When CdCoSb2S2 (space group Pm, No. 6) is calculated with LDA, the density of states within about 0.4 eV of the Fermi level is 0.356 states/eV per atom.
We ran PBE on the (100) tetragonal lanthanum orthovanadate surface (slab thickness = 11.3 Å) and found that its surface energy is 0.41 J/m2.
When the (11-20) Zn2Mg2S3Se surface (space group P3m1, No. 156) (slab thickness = 3.9 Å) is calculated with r2SCAN, the surface energy is 0.46 J/m2.
We ran PBE on a neutral N self-interstitial in ordered Hf0.6Zr0.4N (space group C2/m, No. 12) (simulation box of 30 atoms) and found that its density of states within about 0.4 eV of the Fermi level is 0.256 states/eV per atom.
When Bi substituting for Si in NiSi2 (space group Fm-3m) (1 in 16) is calculated with WC (remark: doubtful: it includes the strain energy of another functional's geometry), the substitution energy is 2.84 eV.
When Al3BP4 (space group P-43m, No. 215) is calculated with PBEsol (remark: doubtful), the mean electronic relative permittivity is 9.594 and the long-wavelength refractive index (mean over directions) is 3.097.
When the (110) facet of Ti3Co2NiSi3 (titanium cobalt nickel silicide) (space group Amm2, No. 38) (slab thickness = 6.9 Å) is calculated with RPBE (remark: doubtful: it includes the strain energy of another functional's geometry), the surface energy is 2.37 J/m2.
When a 2D slab of Hf2As2BrI (space group Pmm2, No. 25) (1L nanosheet) is calculated with LDA (remark: doubtful), the work function is 5.29 eV.
When rock-salt cadmium(II) selenide is calculated with PBEsol, the volume is 22.4 Å³/atom. When CdSe (P63mc) is measured, the volume is 28.05 Å³/atom (diffraction).
We ran r2SCAN on Sn incorporated on the As sublattice in AlGaAsP (space group I212121, No. 24) (1 in every 8 substituted) and found that its calculated widest gap near the Fermi level is 1.004 eV and its calculated gap between filled and empty levels is 0.000 eV.
When a sheet of InTaS2Se2 (space group Pm) (3 layers) is calculated with LDA (remark: doubtful), the work function is 5.77 eV.
When the (110) facet of Ta2Nb4C3 (tantalum niobium carbide) (space group C2/m, No. 12) (slab thickness = 8.9 Å) is calculated with LDA, the work function is 3.90 eV.
We ran PBE on ScIn2GaO6 (space group R3) and found that its lattice constant a is 5.386 Å and its lattice constant c is 14.43 Å.
When the (001) bcc indium metal surface (slab thickness = 5.7 Å) is calculated with PET-OMat-S (machine-learned potential), the surface energy is 0.41 J/m2. Experiment gives In (I4/mmm) a mean surface energy of 0.63 J/m² (generally measured just below the melting point).
When a 2D slab of antimony(III) selenide (space group Pnma, No. 62) (1L nanosheet) is calculated with LDA (remark: doubtful: it includes the strain energy of another functional's geometry), the formation energy is -0.16 eV/atom.
When LaAl6 (space group P4/nbm) is calculated with AM05, the density of states within about 0.4 eV of the Fermi level is 0.280 states/eV per atom.
When Sn2Ca2SiGeO10 (space group C2, No. 5) is calculated with LDA, the electron effective mass is 0.38 m_e.
We ran r2SCAN on the (100) surface of LaNi2P2 (space group I4/mmm) (8.0 Å film) and found that its work function is 3.93 eV.
We ran PBE on the (010) intermetallic AuAl surface (space group P21/m, No. 11) (slab thickness = 5.2 Å) and found that its mean distance to the nearest neighbour is 2.560 Å, its distance between the film's outermost nuclei is 3.328 Å and its shortest distance between two atoms is 2.541 Å.
When the (001) intermetallic Ni3Al4 surface (space group C2/m, No. 12) (slab thickness = 13.7 Å) is calculated with PBEsol (remark: doubtful: it includes the strain energy of another functional's geometry), the surface energy is 1.60 J/m2.
We ran PBE+D3(BJ) on Sn substituting for Sb (site 1 of 2) in a sheet of Bi2Sb4Se3Te6 (25% Sn) and found that its work function is 4.93 eV.
When L12 Pt3V is calculated with PBE, the lattice constant a is 3.919 Å. Experimentally, it has a = 3.87 Å (diffraction).
We ran PBE on As incorporated on the Ge sublattice (next to 1 Ge and 3 Si) in ordered Ge0.25Si0.75 (space group P3m1, No. 156) (1 in every 9 substituted) (remark: doubtful) and found that its net spin moment of the cell is 0.307 μB and its largest spin moment on one atom is 0.014 μB.
We ran rev-vdW-DF2 on a 2D slab of ordered W0.5Mo0.5Te2 (space group Cm, No. 8) (1L nanosheet) and found that its ionization potential is 4.77 eV.